hafnium iron germanide HfFe6Ge6 (P6/mmm), biaxial ε∥ = -1.6%, (10-10) plane | PET-OMat-S (machine-learned potential) | volume 13 Å³ per atom; vs experimental value: unstrained HfFe6Ge6 (P6/mmm): volume = 13.47 Å³/atom (diffraction)
Mg2RuAl intermetallic (P63/mmc) | DFT (PBEsol) | volume 17 Å³ per atom
L11 CoPt | DFT (r2SCAN) | volume 13 Å³ per atom; vs experimental value: CoPt (P4/mmm): volume = 13.34 Å³/atom (diffraction)
TiW2Al5 (P4/mmm), -0.5% uniaxial strain along [110] | DFT (PBEsol) | volume 15 Å³ per atom
Mg3CdS4 (P-43m) | AM05 | volume 24 Å³ per atom
uranium cobalt germanide UCo2Ge2 (I4/mmm) | DFT (r2SCAN) (remark: doubtful) | volume 16 Å³ per atom; vs experimental value: volume = 15.81 Å³/atom (diffraction)
lithium platinum hydride Li2PtH6 (Fm-3m), uniaxially strained by -1% along [110] | hybrid DFT (HSE06) | volume 8 Å³ per atom
indium gallium aluminum arsenide InGaAl5As7 (R3m) | DFT (r2SCAN) | volume 24 Å³ per atom